DFT results

At the DFT-r2SCAN level, La2MgIr4Si3 in P-4m2, #115 shows a D(EF) with spin-orbit interaction of 0.61 per eV per atom and a cohesion energy calculated with SO coupling of 5.87 eV per atom.

According to DFT-r2SCAN, Li4Al3Ge3O12I sodalite has a distance to the convex hull of 0.0 meV/atom, a cohesive energy of 5.20 eV per atom, a density ρ of 3.23 g/cc and a spin-orbit-corrected formation energy per atom of -2.416 eV per atom.

At the DFT-HSE06 level, TiAuIn in F-43m, #216 shows a theoretical energy band gap of 0.71 eV.

At the r²SCAN+rVV10 level, C18H20N2Se2 in P-1, #2 shows an energy separation between the two highest valence bands of 0.01 eV.

According to DFT-r2SCAN, DyAuSn in P63mc has an elastic shear modulus of 47.6 GPa, an E of 121 GPa, a Poisson's ratio ν of 0.27, a density ρ of 11.3 g/cc, a bulk modulus (K) of 85.2 GPa and a universal anisotropy factor AU of 0.24.

According to DFT-r2SCAN, Mn(BH4)2 in I4_1/acd, #142 has an elastic shear modulus of 12.8 GPa, an E of 33.6 GPa, a Poisson's ratio ν of 0.31, a density ρ of 1.57 g/cc, a bulk modulus (K) of 28.7 GPa and a universal anisotropy factor AU of 0.82.

According to DFT-r2SCAN, La4Pd12Ga in Im-3m has a spectral position of the reflectivity minimum of 680 nm and a reflectivity at the bottom of the spectral dip of 43 %.

According to r²SCAN+rVV10, Ba2Pd2Sb in C2/c has a minimum palladium–antimony bond distance d_min of 2.81 Å and a minimum barium–palladium bond distance d_min of 3.20 Å.

At the r²SCAN+rVV10 level, Ta3SeI4Br3 in P3m1 shows an in-plane (ab) hole effective mass of 6.4 m_e and a mh* along c of 7.7 m_e.

At the DFT-r2SCAN level, CoZn2Si in P6_3/mmc, #194 shows an E_f of -0.16 eV per atom.

In the lab, UHg2 (P6/mmm) shows a volume of 23.00 Å³/atom (diffraction). According to DFT-r2SCAN, UHg2 in P6/mmm has a mean atomic volume of 23.9 Å3/atom.

According to r²SCAN+rVV10, Ba2Ni in C2/m, #12 (remark: elastically unstable) has a density ρ of 4.25 g/cc.

At the DFT-r2SCAN level, Mg3CuAg2 in P4/mmm, #123 shows a spectral position of the reflectivity minimum of 670 nm and a reflectivity at the bottom of the spectral dip of 67 %.

At the DFT-r2SCAN level, Y2Ir5SnSi2 in P4/mbm shows an average QTAIM atomic volume of Y of 13.2 Å3, an average QTAIM atomic volume of Ir of 21.2 Å3, an average QTAIM atomic volume of Sn of 16.8 Å3 and an average QTAIM atomic volume of Si of 9.1 Å3.

According to r²SCAN+U, Cs3Pb2CuF9 in C2/m, #12 has a minimum copper–fluorine bond distance d_min of 1.93 Å, a minimum lead–fluorine bond distance d_min of 2.35 Å and a minimum cesium–fluorine bond distance d_min of 3.14 Å.

According to DFT-r2SCAN, AgGe2AsS6 in C2/c, #15 has a C44 of 16.0 GPa, a C55 of 26.1 GPa, a C66 of 5.6 GPa, a C15 of 7.4 GPa, a C25 of 2.5 GPa and a C35 of 0.3 GPa.